With r2SCAN, we obtain for tetragonal BaP2 (space group I4_1/amd) a crystallographic density Dx of 4.394 g cm⁻³, an average distance from each atom to its closest neighbor of 2.630 angstrom, an a of 4.008 angstrom, a unit-cell edge length c of 18.75 angstrom and an average P-site bond length (first coordination sphere) of 2.262 angstrom.
With r2SCAN, we obtain for SrMgGe (space group Pnma) a crystallographic density Dx of 3.974 g cm⁻³, an average distance from each atom to its closest neighbor of 2.951 angstrom, an a of 7.837 angstrom, a lattice constant b of 4.612 angstrom, a unit-cell edge length c of 8.534 angstrom and a mean bond length between the Ge site and its 9 nearest neighbours of 3.112 angstrom. As measured, it has a = 7.8, b = 4.56, c = 8.55 Å (on the paper's own axes).
With PBEsol, we obtain for Si3Se4 (space group Pbam) a crystallographic density Dx of 4.695 g cm⁻³, an average distance from each atom to its closest neighbor of 2.548 angstrom, an a of 7.525 angstrom, a lattice constant b of 10.43 angstrom, a unit-cell edge length c of 3.608 angstrom and an average Si-site bond length (first coordination sphere) of 2.691 angstrom.
Calculations on hexagonal cesium bromide (CsBr) (space group P6_3/mmc) with HSE06 yield a crystallographic density Dx of 3.561 g cm⁻³, an average distance from each atom to its closest neighbor of 3.679 angstrom, an a of 5.069 angstrom, a unit-cell edge length c of 8.919 angstrom and a mean bond length between the Br site and its 6 nearest neighbours of 3.679 angstrom. In the lab, CsBr (Pm-3m) shows a density of 4.44 g/cm³ (Tl-activated scintillator).
With r2SCAN, we obtain for cubic IrNiHf2 (space group Fm-3m) a crystallographic density Dx of 15.18 g cm⁻³, an average distance from each atom to its closest neighbor of 2.785 angstrom, an a of 6.431 angstrom and a mean bond length between the Ni site and its 8 nearest neighbours of 2.785 angstrom.
Calculations on rhombohedral ordered IrPTe0.25S0.75 (space group R3) with HSE06 yield a crystallographic density Dx of 9.745 g cm⁻³, an average distance from each atom to its closest neighbor of 2.270 angstrom, an a of 8.201 angstrom, a unit-cell edge length c of 9.799 angstrom, an average bond length from Te to its 4 closest atoms of 2.481 angstrom and an average bond length from S to its 4 closest atoms of 2.386 angstrom.
Calculations on hexagonal PdTiSi (space group P6_3mc) with r2SCAN yield a crystallographic density Dx of 6.644 g cm⁻³, an average distance from each atom to its closest neighbor of 2.513 angstrom, an a of 4.119 angstrom, a unit-cell edge length c of 6.204 angstrom and a mean bond length between the Pd site and its 7 nearest neighbours of 2.539 angstrom.
With r2SCAN, we obtain for cubic InCuAgMg (space group F-43m) a crystallographic density Dx of 7.471 g cm⁻³, an average distance from each atom to its closest neighbor of 2.820 angstrom, an a of 6.512 angstrom and a mean bond length between the Mg site and its 8 nearest neighbours of 2.820 angstrom.
Calculations on tetragonal Zn2RhScLa2 (space group I4/mmm) with r2SCAN yield a crystallographic density Dx of 6.777 g cm⁻³, an average distance from each atom to its closest neighbor of 3.042 angstrom, an a of 5.050 angstrom, a unit-cell edge length c of 21.38 angstrom, an average bond length from Sc to its 8 closest atoms of 3.018 angstrom and an average bond length from La to its 8 closest atoms of 3.133 angstrom.
With rVV10, we obtain for Hf2PtS2Se4 (space group P3m1) a crystallographic density Dx of 7.292 g cm⁻³, an average distance from each atom to its closest neighbor of 2.602 angstrom, an a of 3.738 angstrom, a unit-cell edge length c of 17.54 angstrom and a mean bond length between the Hf site and its 6 nearest neighbours of 2.667 angstrom.
Calculations on orthorhombic germanium dioxide (GeO2) (space group C222_1) with PBEsol yield a crystallographic density Dx of 3.540 g cm⁻³, an average distance from each atom to its closest neighbor of 1.741 angstrom, an a of 5.034 angstrom, a lattice constant b of 9.019 angstrom, a unit-cell edge length c of 8.649 angstrom and a mean bond length between the Ge site and its 4 nearest neighbours of 1.748 angstrom. In experiments on GeO2 (amorphous, vitreous), the density is 3.637 g/cm³ (298 K).
With r2SCAN, we obtain for monoclinic CuMgAgSe2 (space group P2/c) a crystallographic density Dx of 5.273 g cm⁻³, an average distance from each atom to its closest neighbor of 2.439 angstrom, an a of 4.946 angstrom, a lattice constant b of 6.566 angstrom, a unit-cell edge length c of 6.857 angstrom and a β (conventional cell) of 90.00 degrees.